Computed values

crystal  symmetry  case  functional  remark  result  experiment
rhombohedral RbIrSe₂  No. 166  -  BLYP  -  lowest optical phonon at the zone centre (negative if imaginary) 61.42 cm⁻¹  -
tetragonal Rb₂CrCl₄  No. 139  -  PET-OMat-S (machine-learned potential)  -  volume 29.7 Å³ per atom  volume = 29.78 Å³/atom (diffraction)
orthorhombic Ti₅Si  No. 65  -  r2SCAN  -  lowest optical phonon at the zone centre (negative if imaginary) 138.9 cm⁻¹  -
monoclinic SnPbGe₃Si₃  No. 6  -  optB88-vdW  -  theoretical band gap 0.00 eV  -
rhombohedral BaNi₂Cd  No. 166  -  PET-OMat-S (machine-learned potential)  -  lowest optical phonon at the zone centre (negative if imaginary) 49.21 cm⁻¹  -
Mg3Hg2O5  Immm  -  r2SCAN  -  density 7.837 g/cm³; lattice constant a 3.136 Å; mean distance from the Hg site to its 6 nearest neighbours 2.573 Å  -
rhombohedral AlGa₃P₃As  No. 160  -  r2SCAN  -  theoretical band gap 1.79 eV  -
tetragonal NbWMo₂Si₈  No. 123  -  PBEsol  -  volume 13.6 Å³ per atom  -
anticotunnite Li₂O  -  +1.2% biaxial strain parallel to (001)  PET-OMAD-S (machine-learned potential)  -  volume 7.7 Å³ per atom  unstrained Li2O (Fm-3m): volume = 8.23 Å³/atom (diffraction)
K4AuHCl2  P2/m  -  r2SCAN+D3(BJ)-ATM  without LO-TO splitting  highest zone-center phonon 468 cm⁻¹  -
tetragonal LiY₂AuO₂Te₂  No. 115  +1.6% uniaxial strain parallel to [100]  evGW0@r2SCAN  -  theoretical smallest direct gap 2.238 eV  -
tetragonal MoRh  No. 123  -  PET-OMAD-S (machine-learned potential)  -  volume 14.2 Å³ per atom  -
rhombohedral BaMgCu₂  No. 166  in the BaMgAu₂ lattice  HSE06  -  theoretical band gap 0.00 eV  -
tetragonal Zr₂SiPTe₂  No. 115  -  SCAN  -  density of states within about 0.2 eV of the Fermi level 0.232 states/eV per atom  -
Ni2PtPd  P4/mmm  -  HSE06  -  transverse speed of sound in a polycrystal 2.040 km/s; elastic Debye temperature 286.8 K  -
tetragonal Ge₂N₂S  No. 139  -  PBEsol  doubtful: the cell is unstable against strain in DFT  elastic constant C11 120.6 GPa; elastic constant C12 217.5 GPa; elastic constant C13 35.70 GPa; elastic constant C33 310.8 GPa; elastic constant C44 25.92 GPa  -